compound	space group	system	method	volume [A^3/atom]	observed
rocksalt indium(III) nitride	-	-	r²SCAN	12.7	InN (P63mc): volume = 15.39 Å³/atom (diffraction)
orthorhombic ordered InTe0.5S0.5	Ima2	under 1 GPa	GGA-PBEsol	26.8	-
tetragonal Si2Bi2O	I4/mmm	under 2 GPa	PBE+D3(BJ)	28.4	-
Tl-1201 (Sr2CuTlO5)	P4/mmm	-	MACE-MPA-0 (machine-learned potential)	14.1	-